DFT-PBE gives W2NiAl5 in P4/mmm a computed band-gap energy of 0.0 eV.

DFT-PBEsol predicts that GaAl$_2$N$_3$ in Cm, #8 has a CBM effective mass of 0.26 m0.

SCAN predicts that L1₂-ordered AgPt$_3$ (remark: doubtful: it includes the strain energy of another functional's geometry) has a ΔH$_f$ of 0.0 eV atom⁻¹.

WC gives W$_2$NiCuAl$_4$ in P4/mmm, #123 (+0.8% biaxial strain parallel to (001)) a DOS near E$_F$ (about ±0.2 eV) of 0.732 states/eV per atom.

DFT (LDA) predicts that Co$_3$NiSi$_8$ in Pm-3m, #221 has a cell volume per atom of 12 A^3/atom.

vdW-DF2 predicts that Al$_2$ScN$_3$ in P3m1, #156 (+1.5% [1-100] uniaxial strain) has a harmonic mean of the directional hole effective masses of 2.228 m0.

HSE06@PBE gives LiHO in Pmc2$_1$, #26 a computed minimum direct band gap of 6.331 eV.

vdW-DF-cx gives HfZr3O8 in Pmm2 (+3% biaxial strain in the (001) plane) a CBM effective mass of 0.76 m0.

DFT-PBEsol gives Li$_2$IrFeO$_4$ in R-3m, #166 (at 6 GPa) a magnetic moment per atom of 0.6 μ_B/atom.

MACE-MPA-0 (machine-learned potential) gives TiW2NbCo8 in R3m a minimum optical phonon frequency ω$_{min}$ at the Γ point (imaginary modes negative) of 69.85 cm⁻¹.

DFT-PBEsol gives Pb$_2$AsPS$_6$ in C2/m, #12 a DOS near E$_F$ (about ±0.2 eV) of 0.457 states/eV per atom.

DFT-PBE predicts that WZ InAs has a C$_{44}$ of 20.69 GPa, a VRH Poisson's ratio of 0.285, a hardness (Vickers, empirical estimate) of 3.753 GPa, an isotropic aggregate V$_P$ of 3.927 km s⁻¹, a transverse wave speed c$_T$ in a polycrystalline solid of 2.154 km s⁻¹ and a Debye temperature from elastic wave velocities of 231.6 K. As measured, InAs (F-43m) has a Poisson's ratio of 0.282 (isotropic average of measured elastic constants), a longitudinal speed of sound of 4.35 km/s and a transverse speed of sound of 2.35 km/s. As measured, InAs (zincblende, F-43m) has a Knoop hardness of 374 kgf/mm², or 3.67 GPa (300 K) and a Debye temperature of 251 K (0 K, from elastic constants).

rev-vdW-DF2 predicts that TaB in Fm-3m, #225 (in the TaC lattice) (remark: without LO-TO splitting) has a maximum zone-center phonon frequency (no LO-TO splitting) of 659 cm⁻¹.

DFT-PBE predicts that SnSi7 in P-43m has a mass density of 2.963 g/cm³, a mean nearest-neighbour distance of 2.413 Å, a unit cell dimension a of 5.611 Å and a mean bond length between the Sn site and its 4 nearest neighbours of 2.546 Å.

SevenNet-0 (machine-learned potential) gives PbCaZrHfO$_6$ in F-43m, #216 a minimum optical phonon frequency ω$_{min}$ at the Γ point (imaginary modes negative) of -199.8 cm⁻¹.

DFT-PBE predicts that NbMo$_2$N$_3$ in P-6m2, #187 has a computed band-gap energy of 0.0 eV.

DFT-PBE predicts that Sr$_2$CuO$_3$ in Immm, #71 (-1.5% [010] uniaxial strain) has a DOS near E$_F$ (about ±0.2 eV) of 0.125 states/eV per atom and a ΔE vs. the undeformed cell of 1.701 meV/atom.

RPBE gives TiPtSi in F-43m, #216 (-0.5% [001] uniaxial strain) a cell volume per atom of 17 A^3/atom.

DFT-PBEsol predicts that HfNbN2 in P-6m2 has a ΔH$_f$ of -1.6 eV atom⁻¹.

PET-OMat-S (machine-learned potential) gives RhPt$_3$Al$_6$ in P3m1, #156 a C$_{44}$ of 72.78 GPa.

DFT-PBEsol gives Ag$_2$GeS$_3$ in Cmc2$_1$, #36 a CBM effective mass of 0.11 m0.

GW (G0W0@PBE) predicts that Ga3AlAs4 in Amm2 has a computed minimum direct band gap of 1.410 eV. In the lab, Ga0.75Al0.25As (alloy, F-43m) shows a band gap of 1.81 eV (film, 300 K, direct, reflectivity).

DFT-PBE predicts that ZrMoN$_2$ in P-3m1, #164 (-2% [1-100] uniaxial strain) has an average lateral strain of 0.478 %.

DFT-PBE predicts that SiGe in Pnma (+3% uniaxial strain along [010]) has a unit cell dimension a of 6.504 Å, a b lattice parameter of 4.067 Å, a c lattice constant of 6.792 Å, a mass density of 3.724 g/cm³, a mean nearest-neighbour distance of 2.420 Å and a min. Si–1NN distance of 2.411 Å.

DFT-r2SCAN gives Ag2BiO3 in Pc (+1.12% shear strain between [100] and [010]) a mean nearest-neighbour distance of 2.149 Å, a min. O–1NN distance of 2.091 Å and a d$_{max}$ from O to its first coordination shell of 2.344 Å.

MACE-MPA-0 (machine-learned potential) predicts that FeCoNiPt in P4/mmm, #123 (remark: without LO-TO splitting) has a maximum zone-center phonon frequency (no LO-TO splitting) of 239 cm⁻¹.

DFT-PBE predicts that cubic CsHgCl$_3$ (-1.5% [110] uniaxial strain) has a ΔE vs. the undeformed cell of 0.563 meV/atom and a uniaxial stress (tension positive) of -0.376 GPa.

DFT-r2SCAN predicts that cubic Ba$_2$YTaO$_6$ has a computed minimum direct band gap of 3.986 eV. Experiment gives it a band gap of 4.6 eV (powder, diffuse reflectance).

DFT (LDA) gives Ca3SiGe5 in R3 (-2.4% biaxial strain in the (0001) plane) a computed band-gap energy of 0.0 eV.

MS2 gives HfMo$_3$N$_4$ in P2/m, #10 (+6.75% [001]/[010] shear strain) a computed band-gap energy of 0.0 eV.

DFT-PBEsol predicts that Cd$_5$SSe$_4$ in R3m, #160 has a ΔH$_f$ of -0.6 eV atom⁻¹.

MACE-MPA-0 (machine-learned potential) gives Nb2C in P-3m1 (+2.4% biaxial strain in the (0001) plane, other dimensions held) a minimum optical phonon frequency ω$_{min}$ at the Γ point (imaginary modes negative) of 139.2 cm⁻¹.